Computed values

Q: What does r2SCAN give for MnGa2Si3 [Pmm2]?
A: The mean atomic volume is 17.7 Å3/atom.

Q: What does r2SCAN give for In₂Na₃ [No. 213]?
A: The mean atomic volume is 27.8 Å3/atom.

Task: estimate the r2SCANh result for Li₂₇Mg₆Mn₅N₂₂ [No. 1].
Answer: mean atomic volume 9.9 Å3/atom

Task: estimate the r2SCAN result for AlB2-type B₂Cr (spin-restricted).
Answer: mean atomic volume 7.4 Å3/atom
Experimentally, B2Cr (P6/mmm) has a volume of 7.82 Å³/atom (diffraction).

Q: What does r2SCAN give for Ag₅Nb₃ [No. 2]?
A: The mean atomic volume is 17.6 Å3/atom.

Task: estimate the r2SCAN+rVV10 result for AuSeTa [No. 12].
Answer: mean atomic volume 19.3 Å3/atom

Q: What does r2SCAN+U give for FeLuO₃ [No. 161]?
A: The mean atomic volume is 11.6 Å3/atom.
Measurements on FeLuO3 (Pnma) find a volume of 10.94 Å³/atom (diffraction).

Task: estimate the r2SCAN+rVV10 result for GeNi₃S₅ [No. 166].
Answer: mean atomic volume 16.2 Å3/atom

Q: What does r2SCAN give for FO₄Sr₂V [No. 15]?
A: The mean atomic volume is 16.4 Å3/atom.

Task: estimate the r2SCAN result for N₄Ti₂Zr [No. 12].
Answer: mean atomic volume 11.7 Å3/atom

Q: What does r2SCAN give for Fe₂Ge [No. 57] (spin-restricted)?
A: The mean atomic volume is 11.4 Å3/atom.

Task: estimate the r2SCAN result for MoRh₈ [No. 12].
Answer: mean atomic volume 13.9 Å3/atom